With DFT-PBEsol, we obtain for cuprostibite (dicopper antimonide) a near-Fermi-level density of states (DOS, window half-width ≈ 0.2 eV) of 0.286 states/eV per atom.
With PBE0, we obtain for GaAlAsBi (I212121) (+1% biaxial strain in the (001) plane) (remark: doubtful: the gap is so narrow that the bands may be crossed or inverted) a calculated min. direct gap of 0.123 eV.
With PBE0+D4, we obtain for Cl4CuSb (No. 10) a calculated min. direct gap of 2.868 eV.
With MACE-MPA-0 (machine-learned potential), we obtain for trirutile magnesium antimonate a formation energy from the elements of -1.93 eV/atom. As measured, it has a formation enthalpy of -1743 kJ/mol (bystromite (tetragonal), powder, 298.15 K, high-temperature oxide melt solution calorimetry).
With DFT-r2SCAN, we obtain for AuPd3Sn4 intermetallic (No. 12) (with the lattice vectors of AuCu3Sn4) a near-Fermi-level density of states (DOS, window half-width ≈ 0.2 eV) of 0.371 states/eV per atom.
Calculations on Mg2HgIn2Bi (Pm) with MACE-MPA-0 (machine-learned potential) yield a formation energy from the elements of -0.07 eV/atom.
With r2SCAN+rVV10, we obtain for GeS3SeSn (No. 156) ((0001) biaxial strain, ε = -4.5%) an average volume per atom of 20.9 Å^3/atom.
With PET-OMAD-S (machine-learned potential), we obtain for FeNiB2 (iron nickel boride) (No. 31) (+2% biaxial (001) strain at constant perpendicular cell length) a ΔE vs. the undeformed cell of 11.47 meV/atom and a ⟨σ∥⟩ (tension positive) of 11.39 GPa.